1. Pd6O3BrCl5 (space group I-4m2): r²SCAN calculated band gap 0.91 eV
2. Sb5Te4 (space group P-3m1): r2SCAN+rVV10 calculated band gap 0.00 eV
3. Ba2HfTa2O12B2 (space group R-3): r2SCANh calculated band gap 5.50 eV
4. Zn4GeO6 (space group I-42d): DD-r2SCANH with spin-orbit coupling calculated band gap 4.52 eV
5. NbAu2CuTe4 (space group P-42m): r²SCAN calculated band gap 0.91 eV
6. Bi2OS2 (space group P4/nmm): HSE06+D3 calculated band gap 1.21 eV; vs expt.: band gap = 0.99 eV (tetragonal layered, CeOBiS2 type, powder, diffuse reflectance)
7. Nb4NaK3O8F8 (space group P21/m): r2SCANh calculated band gap 3.88 eV
8. SnCa2GeTe4 (space group Cm): G0W0 with spin-orbit coupling calculated band gap 0.70 eV
9. BeGeP2 (space group I-42d): evGW0 calculated band gap 1.89 eV
10. Ca2Se7O16 (space group P1): r²SCAN calculated band gap 3.71 eV
11. tetragonal AgI (space group P4/nmm): HSE calculated band gap 2.38 eV; vs expt.: AgI (wurtzite, P63mc): band gap = 2.8 eV (300 K)
12. Mg2GeP2Se (space group I-4m2): HSE calculated band gap 1.38 eV